According to revPBE, SrSc2TiO6 (R32) has an electron band mass of 1.19 mₑ.

At the DFT (PBEsol) level, In4As3Sb (Pmm2) shows a cell volume per atom of 29.8 Å^3/atom.

According to DFT (PBEsol), Hf2CoPt2Si4 (Imm2) (on the lattice of Hf2CoNi2Si4) has a density of electronic states g(E) within roughly 0.2 eV on either side of the Fermi level of 0.514 states/eV per atom.

According to DFT (PBE), fluorite-type PtSn2 (Fm-3m) (-2.4% (001) biaxial strain) has a cell volume per atom of 23.3 Å^3/atom. Experiment gives unstrained PtSn2 (Fm-3m) a volume of 22.25 Å³/atom (diffraction).

At the GFN1-xTB (tight binding) level, Nb2W2SSe7 (P3m1) (at p = 4 GPa) shows a cell volume per atom of 17.0 Å^3/atom.

At the mBJ level, GeSi3O8 (C2) (+2% (001) biaxial strain) shows a calculated E_gap of 7.14 eV.

According to DFT (r2SCAN), CsCl-type CoFe (remark: doubtful: it includes the strain energy of another functional's geometry) has a relative total energy (Cmmm phase taken as zero) of -96.11 meV per atom.

According to PET-MAD-S 1.6 (machine-learned potential), TaWAl6 (P4/mmm) has a min. optical phonon freq. at Γ (imag. as negative) of 100.1 1/cm.

At the PET-MAD-S 1.6 (machine-learned potential) level, Os (P63/mmc) shows a cell volume per atom of 14.1 Å^3/atom. Measurements on it find a volume of 13.99 Å³/atom (diffraction).

At the DFT (PBEsol) level, dhcp Al (P63/mmc) shows a density of electronic states g(E) within roughly 0.2 eV on either side of the Fermi level of 0.407 states/eV per atom.

According to DFT (PBEsol), Cd5Se4Te (C2/m) has a mean distance between the cadmium site and the 6 closest atoms of 2.852 Å.

According to DFT (PBE), Y2PdInPb4 (P4/mmm) has a cell volume per atom of 26.1 Å^3/atom.